Computed values

Task: estimate the HSEsol result for orthorhombic SnCa₂Se₄ (space group Cmmm, no. 65).
Answer: calculated band gap Eg 1.1 eV

Task: estimate the HSEsol result for PtPdLiGa (space group P4mm).
Answer: calculated band gap Eg 0.0 eV

Q: What does GW (G₀W₀@PBE) give for C6H6BFO2 (space group P21/c) (-1% biaxial strain in the (010) plane)?
A: The calculated band gap Eg is 6.3 eV.

Q: What does B1WC give for rhombohedral ordered Mg₀.₅Zn₀.₅S₀.₂₅Te₀.₇₅ (space group R3m, no. 160)?
A: The calculated band gap Eg is 1.4 eV.

Task: estimate the LAK result for tetragonal CuRu₂Hf (space group P4/mmm, no. 123).
Answer: calculated band gap Eg 0.0 eV

Task: estimate the HSE result for tetragonal LuLiCl₄ (space group I4₁/a, no. 88) (+2.4% biaxial strain in the (100) plane, other dimensions held).
Answer: calculated band gap Eg 6.2 eV

Q: What does GGA-PBEsol give for monoclinic ordered KGeBr₂I₀.₅Cl₀.₅ (space group Pm, no. 6)?
A: The calculated band gap Eg is 2.3 eV.

Task: estimate the LDA result for rhombohedral Ag₆SbPS₆ (space group R3, no. 146).
Answer: calculated band gap Eg 0.8 eV

Q: What does HSE give for tetragonal Pt₄Sr₂Si₃ (space group I-4m2, no. 119) (-3% biaxial strain in the (100) plane)?
A: The calculated band gap Eg is 0.0 eV.

Q: What does LDA give for trigonal ordered HfS₀.₅Te₁.₅ (space group P-3m1, no. 164)?
A: The calculated band gap Eg is 0.0 eV.

Task: estimate the HSE result for tetragonal AuRh₂Y₃ (space group P4/mmm, no. 123).
Answer: calculated band gap Eg 0.0 eV

Task: estimate the LDA result for tetragonal Cu₂NiCo₃ (space group P4mm, no. 99) (+0.5% biaxial strain in the (001) plane).
Answer: calculated band gap Eg 0.0 eV

Task: estimate the HSE12 result for tetragonal SnKCs₂OF₅ (space group I4mm, no. 107) (-2.4% uniaxial strain along [110]).
Answer: calculated band gap Eg 5.3 eV

Task: estimate the optB88-vdW result for anatase-type SnO₂.
Answer: calculated band gap Eg 1.0 eV
Experiment gives SnO2 (phase not stated) a band gap of 3.6 eV (macroscopic bulk).

Q: What does HSE06+D3(BJ) give for orthorhombic NbTe₂ (space group Fmm2, no. 42)?
A: The calculated band gap Eg is 0.0 eV.
Measurements on NbTe2 (C2/m) find a band gap of 0 eV (a metal, no gap).

Q: What does TASK give for trigonal Ag₃Co₄Ir (space group P3m1, no. 156)?
A: The calculated band gap Eg is 0.0 eV.

Q: What does HSE give for gamma-CuTi (space group P4/nmm, no. 129) (+0.75% shear strain between [001] and [100])?
A: The calculated band gap Eg is 0.0 eV.

Q: What does evGW0@r2SCAN give for orthorhombic ordered GeSe₀.₂₅Te₀.₇₅ (space group Pmc2₁, no. 26) (-1.5% biaxial strain in the (001) plane) (remark: doubtful: the gap is so narrow that the bands may be crossed or inverted)?
A: The calculated band gap Eg is 0.0 eV.

Q: What does LDA give for tetragonal Lu₄CGa₂ (space group I4/mmm, no. 139)?
A: The calculated band gap Eg is 0.0 eV.

Q: What does HSE06+D3 give for Ga2Te5 (space group Cmc21)?
A: The calculated band gap Eg is 1.3 eV.
Experiment gives Ga2Te5 (I4/m) a smallest direct gap of 1.36 eV (film, optical absorption corrected for scattering).

Q: What does MS-PBEl give for orthorhombic InB₆N₄P₃ (space group Imm2, no. 44)?
A: The calculated band gap Eg is 0.3 eV.

Task: estimate the HSE12s result for monoclinic WHf₂ (space group C2/m, no. 12).
Answer: calculated band gap Eg 0.0 eV

Task: estimate the rSCAN result for tetragonal CuAgPb₂S₂F₂ (space group P-4m2, no. 115).
Answer: calculated band gap Eg 1.4 eV

Q: What does GGA-PBEsol give for Sn7Se5Te2 (space group R-3m) (+3.38% shear strain between [0001] and [1-100])?
A: The calculated band gap Eg is 0.0 eV.

Q: What does HISS+SOC give for Pb3Cd2S5 (space group I4/mmm) (+0.75% biaxial strain in the (100) plane)?
A: The calculated band gap Eg is 0.8 eV.

Task: estimate the GW (G₀W₀@HSE06) result for triclinic PN₂Cl₅ (space group P1, no. 1).
Answer: calculated band gap Eg 7.0 eV

Q: What does HSE give for monoclinic ordered La₄PtSeTe₀.₅S₁.₅ (space group C2/m, no. 12)?
A: The calculated band gap Eg is 0.0 eV.

Q: What does BEEF-vdW give for tetragonal Hg₄Au (space group I4/m, no. 87)?
A: The calculated band gap Eg is 0.0 eV.

Q: What does GLLB-SC give for beta-SnSe (at 2 GPa)?
A: The calculated band gap Eg is 0.3 eV.
Experiment gives SnSe (orthorhombic, Pnma) at ambient pressure a band gap of 0.9 eV.

Q: What does HSE12 give for RbTlAg2Te2 (space group P-3m1) (P-3m1 order with 25% unlike pairs)?
A: The calculated band gap Eg is 1.4 eV.

Task: estimate the rVV10+SOC result for SiMnSe4 (space group C2/m) (-1% biaxial strain in the (100) plane).
Answer: calculated band gap Eg 0.0 eV

Task: estimate the r2SCAN+rVV10 result for tetragonal Ru₄W (space group I4/m, no. 87).
Answer: calculated band gap Eg 0.0 eV